AuCl3 [P21/c], +1.5% biaxial strain in the (001) plane by r2SCAN+D3(BJ) => a-axis lattice constant 6.572 Å, c-axis length 6.276 Å, mass density 4.794 g/cm3, avg. NN distance r_NN 2.283 Å, d_min(Cl–first shell) 2.257 Å, distance from chlorine to the furthest atom in its first coordination sphere 2.356 Å [expt.: AuCl3 (P21/c): a = 6.57, b = 11.04, c = 6.44 Å (X-ray cell quoted from Acta Cryst. 11, on the paper's own axes); unstrained AuCl3 (monoclinic, P21/c): density 4.7 g/cm³ (298 K)]
HfSn2S5Se [#8], at 1.5 GPa by r2SCAN+rVV10 => a-axis lattice constant 13.33 Å, unit-cell edge length b 3.651 Å, c-axis length 8.546 Å, mass density 5.383 g/cm3, avg. NN distance r_NN 2.556 Å, d_min(Sn–first shell) 2.547 Å
AlBiO3 [#12], under biaxial strain of +1% in the (001) plane by r2SCAN meta-GGA => a-axis lattice constant 9.759 Å, unit-cell edge length b 3.908 Å, c-axis length 6.513 Å, mass density 7.684 g/cm3, avg. NN distance r_NN 1.935 Å, d_min(Al–first shell) 1.870 Å [expt.: unstrained AlBiO3 (perovskite, R3c): density 8.201 g/cm³ (from unit-cell volume)]
ZrAgZn [#189] by r2SCAN meta-GGA => a-axis lattice constant 6.674 Å, c-axis length 4.259 Å, mass density 8.021 g/cm3, avg. NN distance r_NN 2.690 Å, d_min(Ag–first shell) 2.611 Å, distance from silver to the furthest atom in its first coordination sphere 2.915 Å